First-principles data

Q: What does rev-vdW-DF2 give for BiSe2 (space group C2/m) (-3.6% uniaxial strain along [010])?
A: The CBM effective mass is 0.20 m_e.

Q: What does HSE give for monoclinic Sn5MgS6 (space group C2/m, no. 12)?
A: The atomic volume is 24 Å^3/atom.

Q: What does r²SCAN give for tetragonal Pd8Te (space group I4/mmm, no. 139) (+2.25% [110] uniaxial strain, lateral dimensions fixed)?
A: The mean nearest-neighbor separation is 2.792 Å, the minimum first-shell distance around Pd is 2.785 Å and the distance from Pd to its farthest first-shell neighbor is 2.877 Å.

Q: What does PET-OMat-S (machine-learned potential) give for Cu3Pb (space group R-3m)?
A: The Debye temperature from elastic constants is 180.1 K.

Task: estimate the PBEsol+DMFT result for rhombohedral FeRe3Hf2 (space group R-3m, no. 166).
Answer: long-time d-shell moment in the paramagnet (maximum over sites) 1.418 Bohr magnetons, instantaneous d-shell moment (maximum over sites) 2.166 Bohr magnetons and quasiparticle mass enhancement 1.991

When GaTe (C2/m) is measured, the volume is 29.94 Å³/atom (diffraction).
Q: What does optB88-vdW give for rock-salt GaTe?
A: The atomic volume is 26 Å^3/atom.

Q: What does GGA-PBEsol give for rhombohedral GaAgMgBa (space group R3m, no. 160) (+1.2% axial strain in the [0001] direction)?
A: The atomic volume is 28 Å^3/atom.

Task: estimate the HSE03 result for monoclinic Al2NP (space group Cm, no. 8).
Answer: calculated electronic band gap 1.2 eV